formula & symmetry & method & result & observed \\
\hline
Na$_4$Zn$_4$SiCSe$_2$ & No. 107 & DFT-PBEsol & volumetric mass density 3.951 g/cm^3; mean distance to the closest neighbouring atom 2.489 Å; lattice parameter a 5.683 Å; c-axis lattice parameter 14.36 Å; average distance from C to its 4 nearest neighbors 2.037 Å; average distance from Si to its 4 nearest neighbors 2.452 Å & - \\
BaSrTi2O6 & I4mm & DFT-PBE & volumetric mass density 5.360 g/cm^3; mean distance to the closest neighbouring atom 2.081 Å; lattice parameter a 5.612 Å; c-axis lattice parameter 8.197 Å; average distance from Ba to its 12 nearest neighbors 2.839 Å; average distance from Sr to its 12 nearest neighbors 2.842 Å & - \\
MoWO6 & P4mm & DFT-PBE & volumetric mass density 5.382 g/cm^3; mean distance to the closest neighbouring atom 1.815 Å; lattice parameter a 5.314 Å; average distance from W to its 5 nearest neighbors 1.875 Å; average distance from Mo to its 5 nearest neighbors 1.865 Å & - \\
InSbSeTe2 & Pm & DFT-PBE & volumetric mass density 5.957 g/cm^3; mean distance to the closest neighbouring atom 2.890 Å; lattice parameter a 7.278 Å; b-axis length 4.239 Å; c-axis lattice parameter 10.53 Å; ∠(a, c) of the conventional cell 101.6 degrees & - \\
HfZr2S4Se2 & Cm & PBE+D3(BJ) & volumetric mass density 5.269 g/cm^3; mean distance to the closest neighbouring atom 2.571 Å; lattice parameter a 13.34 Å; b-axis length 3.660 Å; c-axis lattice parameter 8.629 Å; ∠(a, c) of the conventional cell 104.4 degrees & - \\
Si$_2$GeC & No. 24 & DFT-PBEsol & volumetric mass density 3.838 g/cm^3; mean distance to the closest neighbouring atom 2.056 Å; lattice parameter a 4.981 Å; b-axis length 5.046 Å; c-axis lattice parameter 9.694 Å; average distance from Si to its 4 nearest neighbors 2.239 Å & - \\
In2GaAl3P6 & P31m & DFT-PBE & volumetric mass density 3.474 g/cm^3; mean distance to the closest neighbouring atom 2.408 Å; lattice parameter a 6.907 Å; c-axis lattice parameter 6.552 Å; average distance from P to its 4 nearest neighbors 2.449 Å & - \\
HfPtTe$_4$ & No. 12 & PBE+D3(BJ) & volumetric mass density 8.943 g/cm^3; mean distance to the closest neighbouring atom 2.765 Å; lattice parameter a 14.08 Å; b-axis length 3.945 Å; c-axis lattice parameter 6.584 Å; ∠(a, c) of the conventional cell 116.1 degrees & - \\
Ti$_2$GeO$_6$ & No. 5 & DFT-PBE & volumetric mass density 2.704 g/cm^3; mean distance to the closest neighbouring atom 1.782 Å; lattice parameter a 9.474 Å; b-axis length 5.646 Å; c-axis lattice parameter 6.073 Å; ∠(a, c) of the conventional cell 91.57 degrees & - \\
AlInN$_2$ & No. 115 & DFT-r2SCAN & volumetric mass density 5.514 g/cm^3; mean distance to the closest neighbouring atom 1.975 Å; average distance from Al to its 4 nearest neighbors 1.920 Å; average distance from In to its 4 nearest neighbors 2.143 Å & - \\
CaMgF$_4$ & No. 123 & DFT-PBE & volumetric mass density 3.190 g/cm^3; mean distance to the closest neighbouring atom 2.247 Å; average distance from Ca to its 8 nearest neighbors 2.334 Å; average distance from Mg to its 8 nearest neighbors 2.230 Å & - \\
Cu2Ga2SeS3 & I4/mmm & DFT-PBEsol & volumetric mass density 5.688 g/cm^3; mean distance to the closest neighbouring atom 2.464 Å; lattice parameter a 5.097 Å; c-axis lattice parameter 9.926 Å; average distance from Se to its 6 nearest neighbors 2.549 Å; average distance from S to its 6 nearest neighbors 2.519 Å & - \\
Zr3SSe5 & Cm & PBE+D3(BJ) & volumetric mass density 5.394 g/cm^3; mean distance to the closest neighbouring atom 2.635 Å; lattice parameter a 13.62 Å; b-axis length 3.724 Å; c-axis lattice parameter 8.795 Å; ∠(a, c) of the conventional cell 104.7 degrees & - \\
InGaScAlO$_6$ & No. 146 & DFT-PBEsol & volumetric mass density 5.520 g/cm^3; mean distance to the closest neighbouring atom 1.965 Å; lattice parameter a 5.169 Å; c-axis lattice parameter 13.75 Å; average distance from Al to its 6 nearest neighbors 1.943 Å; average distance from Sc to its 6 nearest neighbors 2.109 Å & - \\
In$_4$GaAsPSb$_3$ & No. 8 & DFT-PBEsol & volumetric mass density 5.522 g/cm^3; mean distance to the closest neighbouring atom 2.592 Å; lattice parameter a 14.55 Å; b-axis length 4.412 Å; c-axis lattice parameter 10.78 Å; ∠(a, c) of the conventional cell 119.6 degrees & - \\
Ca$_2$TeSe & No. 123 & DFT-PBEsol & volumetric mass density 4.185 g/cm^3; mean distance to the closest neighbouring atom 3.052 Å; average distance from Te to its 6 nearest neighbors 3.052 Å; average distance from Se to its 6 nearest neighbors 3.052 Å & - \\
AlGa3N2P2 & P3m1 & DFT-PBEsol & volumetric mass density 4.374 g/cm^3; mean distance to the closest neighbouring atom 2.049 Å; lattice parameter a 3.501 Å; c-axis lattice parameter 11.66 Å; average distance from Al to the nearest atom 1.890 Å; average distance from Ga to the nearest atom 2.046 Å & - \\
SnGeTe$_2$ & No. 123 & DFT-PBEsol & volumetric mass density 6.508 g/cm^3; mean distance to the closest neighbouring atom 3.054 Å; average distance from Sn to its 6 nearest neighbors 3.054 Å; average distance from Ge to its 6 nearest neighbors 3.054 Å & - \\
Al$_5$InN$_6$ & No. 12 & DFT-r2SCAN & volumetric mass density 5.098 g/cm^3; mean distance to the closest neighbouring atom 2.012 Å; lattice parameter a 9.274 Å; b-axis length 4.194 Å; c-axis lattice parameter 5.883 Å; ∠(a, c) of the conventional cell 108.2 degrees & - \\
ZrSnGeSiO$_8$ & No. 6 & DFT-PBEsol & volumetric mass density 5.762 g/cm^3; mean distance to the closest neighbouring atom 1.902 Å; lattice parameter a 4.532 Å; b-axis length 3.026 Å; c-axis lattice parameter 9.218 Å; ∠(a, c) of the conventional cell 90.53 degrees & - \\
Sn$_2$Ge$_3$Se$_2$TeS$_2$ & No. 8 & DFT-PBEsol & volumetric mass density 5.482 g/cm^3; mean distance to the closest neighbouring atom 2.612 Å; lattice parameter a 20.88 Å; b-axis length 4.034 Å; c-axis lattice parameter 5.966 Å; ∠(a, c) of the conventional cell 103.9 degrees & - \\
NaCuO & I4/mmm & DFT-PBEsol & volumetric mass density 3.810 g/cm^3; mean distance to the closest neighbouring atom 1.999 Å; lattice parameter a 8.732 Å; c-axis lattice parameter 4.689 Å; average distance from Na to its 4 nearest neighbors 2.359 Å & a = 8.861, c = 4.666 Å (diffraction) \\
CsRbO$_2$ & No. 44 & DFT-PBEsol & volumetric mass density 4.396 g/cm^3; mean distance to the closest neighbouring atom 2.176 Å; average distance from Cs to its 6 nearest neighbors 2.921 Å; average distance from Rb to its 6 nearest neighbors 2.879 Å & - \\
CdHgS$_2$ & No. 115 & DFT-PBEsol & volumetric mass density 6.224 g/cm^3; mean distance to the closest neighbouring atom 2.532 Å; average distance from Hg to its 4 nearest neighbors 2.548 Å; average distance from Cd to its 4 nearest neighbors 2.527 Å & - \\